Computed values

AgLi2PS4 (space group I-42m, #121)
functional: EV93
mean electronic relative permittivity: 4.754
long-wavelength refractive index (mean over directions): 2.180
birefringence (extraordinary less ordinary index): -0.192

GaIrMgZr (space group F-43m, #216)
functional: EV93
mean electronic relative permittivity: 19.39
long-wavelength refractive index (mean over directions): 4.403
birefringence (extraordinary less ordinary index): 0.000

Br3Ca2F (space group Pn-3m, #224)
functional: DFT (PBEsol)
mean electronic relative permittivity: 3.407
long-wavelength refractive index (mean over directions): 1.846
birefringence (extraordinary less ordinary index): 0.000

Ga3InN6Sc2 (space group Pm, #6)
functional: DFT (PBEsol)
remark: doubtful
mean electronic relative permittivity: 9.765
long-wavelength refractive index (mean over directions): 3.125

Na2AcYTe2S2 (space group P2/m)
functional: r²SCAN+D3(BJ)
mean electronic relative permittivity: 5.343
long-wavelength refractive index (mean over directions): 2.312

Cs2CaICl3 (space group Immm)
functional: r²SCAN+D3(BJ)
mean electronic relative permittivity: 2.557
long-wavelength refractive index (mean over directions): 1.599

AgAs4Ba2Li3Sr2 (space group Imm2, #44)
functional: DFT (PBEsol)
remark: doubtful
mean electronic relative permittivity: 10.43
long-wavelength refractive index (mean over directions): 3.229

Fr2SnCl4 (space group I4/mmm)
functional: DFT (PBEsol)
mean electronic relative permittivity: 4.127
long-wavelength refractive index (mean over directions): 2.031

Li2CaSnTe2Se2 (space group Fmm2)
functional: DFT (PBEsol)
remark: doubtful
mean electronic relative permittivity: 9.075
long-wavelength refractive index (mean over directions): 3.012

ordered Cs0.75K0.25H (space group Pm-3m, #221)
functional: DFT (PBEsol)
mean electronic relative permittivity: 3.192
long-wavelength refractive index (mean over directions): 1.787
birefringence (extraordinary less ordinary index): 0.000

rutile GeO2 (space group P42/mnm)
functional: r²SCAN+D3(BJ)-ATM
mean electronic relative permittivity: 4.001
long-wavelength refractive index (mean over directions): 2.000
birefringence (extraordinary less ordinary index): 0.081
experimental value: electronic permittivity = 4.4 (along c), refractive index = 2.05 (tetragonal, rutile); GeO2 (hexagonal, P3121): size of the birefringence = 0.04

Ba4TeSe3 (space group R-3m)
functional: N12
mean electronic relative permittivity: 5.404
long-wavelength refractive index (mean over directions): 2.325
birefringence (extraordinary less ordinary index): -0.007

TiSn2O6 (space group P-31m), on the lattice of ZrSn2O6
functional: DFT (r2SCAN)
mean electronic relative permittivity: 5.644
long-wavelength refractive index (mean over directions): 2.376
birefringence (extraordinary less ordinary index): 0.050

RbMgAuSe2 (space group Cmme), on the lattice of RbMgAuTe2
functional: DFT (PBEsol)
mean electronic relative permittivity: 4.661
long-wavelength refractive index (mean over directions): 2.159

Ga2TaNbO8 (space group Cmmm)
functional: DFT (PBEsol)
mean electronic relative permittivity: 5.423
long-wavelength refractive index (mean over directions): 2.329

wolframite-type MgMoO4
functional: DFT-LDA
mean electronic relative permittivity: 4.829
long-wavelength refractive index (mean over directions): 2.197
experimental value: MgMoO4 (C2/m): refractive index = 1.84 (powder, at 589 nm, greatest principal value, grain immersion in white light)

NaO6Pb2Sc (space group R3, #146)
functional: DFT (r2SCAN)
mean electronic relative permittivity: 5.620
long-wavelength refractive index (mean over directions): 2.371

alpha-ZnP2 (space group P43212), -2.25% uniaxial strain along [001], other dimensions held
functional: DFT (PBEsol)
remark: doubtful
mean electronic relative permittivity: 10.39
long-wavelength refractive index (mean over directions): 3.223
experimental value: unstrained ZnP2 (P41212): refractive index = 3.28 (single crystal, at 632.8 nm, in the basal plane, 293 K)

AgAlO2 (space group Pna21, #33), +4.5% uniaxial strain along [001]
functional: r²SCAN+D4
mean electronic relative permittivity: 3.932
long-wavelength refractive index (mean over directions): 1.983

Ge3P4 (space group P31c, #159)
functional: r²SCAN+D3(BJ)-ATM
remark: doubtful
mean electronic relative permittivity: 14.07
long-wavelength refractive index (mean over directions): 3.750

Hf2TiO6 (space group C2/m)
functional: DFT (PBEsol)
mean electronic relative permittivity: 4.650
long-wavelength refractive index (mean over directions): 2.156

AlAs
functional: AK13
mean electronic relative permittivity: 7.357
long-wavelength refractive index (mean over directions): 2.712
birefringence (extraordinary less ordinary index): 0.000
experimental value: electronic permittivity = 8.18 (zincblende), refractive index = 3.178 (zincblende, 300 K)

pyrite-type GeN2 (space group Pa-3), at 10 GPa
functional: AM05
mean electronic relative permittivity: 6.858
long-wavelength refractive index (mean over directions): 2.619
birefringence (extraordinary less ordinary index): 0.000

Al3GaMg2O8 (space group Cm, #8)
functional: DFT (PBEsol)
mean electronic relative permittivity: 3.527
long-wavelength refractive index (mean over directions): 1.878

AlGaMgSe2Te2 (space group P1, #1)
functional: DFT (PBEsol)
mean electronic relative permittivity: 7.420
long-wavelength refractive index (mean over directions): 2.724

Y4TeSe3F4 (space group Cm)
functional: DFT (r2SCAN)
mean electronic relative permittivity: 5.388
long-wavelength refractive index (mean over directions): 2.321

LaAgOSe (space group P4/nmm)
functional: DFT (PBEsol)
remark: doubtful
mean electronic relative permittivity: 7.914
long-wavelength refractive index (mean over directions): 2.813

BrClI2Rb2 (space group Cm, #8), 1 + 1 superlattice
functional: DFT (PBEsol)
mean electronic relative permittivity: 3.445
long-wavelength refractive index (mean over directions): 1.856

AgK2Sb (space group Cmcm, #63), -1.5% uniaxial strain along [100]
functional: DFT (PBEsol)
remark: doubtful
mean electronic relative permittivity: 7.569
long-wavelength refractive index (mean over directions): 2.751

LaMg2NbO6 (space group I4/m, #87)
functional: HLE16
mean electronic relative permittivity: 4.587
long-wavelength refractive index (mean over directions): 2.142
birefringence (extraordinary less ordinary index): 0.051

Zn3Se2Te (space group Imm2)
functional: DFT (PBEsol)
remark: doubtful
mean electronic relative permittivity: 8.135
long-wavelength refractive index (mean over directions): 2.852

BaHfPb2O6 (space group P4mm)
functional: DFT (PBEsol)
remark: doubtful
mean electronic relative permittivity: 6.301
long-wavelength refractive index (mean over directions): 2.510